α-Ti (space group P6₃/mmc, hexagonal)
functional: optB88-vdW
remark: doubtful: differences from other cells or methods may come from unequal k-meshes, smearings or other settings; without LO-TO splitting
highest Γ-point phonon frequency: 185 cm⁻¹

TaWSe₂Te₂ (space group P6̄m2, hexagonal)
functional: optB88-vdW
cell volume per atom: 25 Å3/atom

MgGa2GeN4 (space group Pmm2)
functional: DFT (PBEsol)
remark: doubtful
⟨ε∞⟩: 5.848
Tr(κL)/3 at room temperature: 60.62 W/(m K)
direction-averaged lattice contribution to the thermal conductivity at room temperature with every element isotopically pure: 65.17 W/(m K)
polarization-averaged long-wavelength refractive index: 2.418

Cu2STe (space group R3m)
functional: AM05
calculated VBM–CBM gap: 0.0 eV

Ba₂CuN₂ (space group I4/mmm, tetragonal)
functional: rSCAN
density of states within about 0.2 eV of the Fermi energy: 0.725 states/eV per atom

InAl₂P₂Bi (space group P3m1, trigonal), lattice fixed to that of InAl₂P₂Sb
functional: r2SCAN+SOC
calculated VBM–CBM gap: 0.0 eV

Sc3Co2Ga (space group P4/mmm), -3.6% uniaxial strain along [001]
functional: DFT (PBEsol)
remark: doubtful
energy relative to the unstrained structure: 6.542 meV per atom

CdZnAl₄O₈ (space group F4̄3m, cubic)
functional: TASK
electron effective mass: 0.39 m0

VN₂S₆ (space group R3, rhombohedral), ε_biax = +1.5% in the (0001) plane
functional: r2SCAN+rVV10
density of states within about 0.2 eV of the Fermi energy: 0.375 states/eV per atom

BaRh₃B₂ (space group P6/mmm, hexagonal), ε_biax = +1% in the (0001) plane
functional: DFT (PBEsol)
remark: without LO-TO splitting
highest Γ-point phonon frequency: 550 cm⁻¹

ScInN₂ (space group I4₁/amd, tetragonal), ε_biax = +1.5% in the (001) plane
functional: HSE06 hybrid DFT
calculated VBM–CBM gap: 2.6 eV

MgAu₂Al (space group P4/mmm, tetragonal)
functional: BEEF-vdW
density of states within about 0.2 eV of the Fermi energy: 0.270 states/eV per atom
average electron speed at the Fermi level: 11.98 10⁵ m/s

W₃Se₂Te₄ (space group P6̄m2, hexagonal), uniaxial [0001] strain of -2.4%, laterally clamped
functional: rVV10
remark: without LO-TO splitting
highest Γ-point phonon frequency: 274 cm⁻¹

BaRh₂Sb₂ (space group I4/mmm, tetragonal)
functional: DFT (PBEsol)
wavenumber of the lowest-lying optical phonon at the Brillouin zone centre (negative if imaginary): 81.74 cm⁻¹

TaNb₃Ni₂ (space group Amm2, orthorhombic), ε_biax = -1.6% in the (100) plane
functional: BEEF-vdW
density of states within about 0.2 eV of the Fermi energy: 0.856 states/eV per atom
energy relative to the unstrained structure: 3.645 meV per atom
half-trace of the in-plane stress tensor (compression negative): -2.046 GPa

Zn₃CdSSe₂Te (space group Pm, monoclinic)
functional: DFT (PBEsol)
compression modulus: 58 GPa

La₃SbTe₂ (space group Immm, orthorhombic)
functional: HSE06 hybrid DFT
wavenumber of the lowest-lying optical phonon at the Brillouin zone centre (negative if imaginary): 52.63 cm⁻¹

CdZnS₂ (space group I4̄2d, tetragonal)
functional: rev-vdW-DF2
formation energy: -0.8 eV per atom

MgCeSn (space group I4/mmm, tetragonal)
functional: HSE06 hybrid DFT
remark: doubtful
formation energy: -1.0 eV per atom

HfZrSn₂O₈ (space group Immm, orthorhombic)
functional: DFT (PBEsol)
longitudinal sound speed in the polycrystalline material: 6.801 km/s
transverse acoustic velocity vT in polycrystalline form: 3.634 km/s
ΘD (elastic): 521.7 K

ZrNiAuAl (space group P3̄m1, trigonal)
functional: DFT (PBEsol)
density of states within about 0.2 eV of the Fermi energy: 0.496 states/eV per atom
polycrystalline shear modulus in the Voigt-Reuss-Hill approximation: 69.29 GPa
Hill Young's modulus EH: 181.2 GPa
elastic constant C11: 259.6 GPa
elastic constant C12: 115.9 GPa
elastic constant C13: 100.0 GPa

RbOsF₆ (space group R3̄m, rhombohedral)
functional: DFT-LDA
remark: doubtful: it includes the strain energy of another functional's geometry
formation energy: -2.3 eV per atom

KRhSe₂ (space group R3m, rhombohedral), +3% biaxial strain parallel to (0001), zero out-of-plane strain
functional: PET-OMAD-S (machine-learned potential)
remark: without LO-TO splitting
highest Γ-point phonon frequency: 222 cm⁻¹

Cs₂BaCl₄ (space group I4/mmm, tetragonal)
functional: r2SCAN meta-GGA
electron effective mass: 0.47 m0

Cu₆BSn₂ (space group Fm3̄m, cubic)
functional: GAM
cell volume per atom: 14 Å3/atom

Ga₇P₅Sb₂ (space group R3m, rhombohedral), lattice fixed to that of In₇P₅Sb₂
functional: HISS
calculated VBM–CBM gap: 0.0 eV

NbWAu₂ (space group Pmmm, orthorhombic)
functional: HSE06 hybrid DFT
calculated VBM–CBM gap: 0.0 eV

Bi₂STeBr₂ (space group P3m1, trigonal)
functional: optPBE-vdW
calculated VBM–CBM gap: 1.0 eV

zinc-blende HgSe (space group F-43m), -3% biaxial strain in the (111) plane
functional: Stillinger-Weber (force field)
cell volume per atom: 27 Å3/atom
observed: unstrained HgSe (F-43m): volume 28.15 Å³/atom (diffraction)

Nb₂Co (space group I4/mcm, tetragonal), ε_biax = +3% in the (110) plane
functional: r2SCAN+rVV10
cell volume per atom: 16 Å3/atom

VMo (space group Cmmm, orthorhombic)
functional: DFT-LDA
formation energy: -0.1 eV per atom

RbLaSnBr₆ (space group P312, trigonal)
functional: r2SCAN meta-GGA
density ρ: 3.627 g/cc
mean nearest-neighbour (NN) spacing: 3.015 Å
a-axis lattice constant: 7.741 Å
c-axis length: 7.256 Å
average distance from the La site to its 6 nearest neighbors: 2.955 Å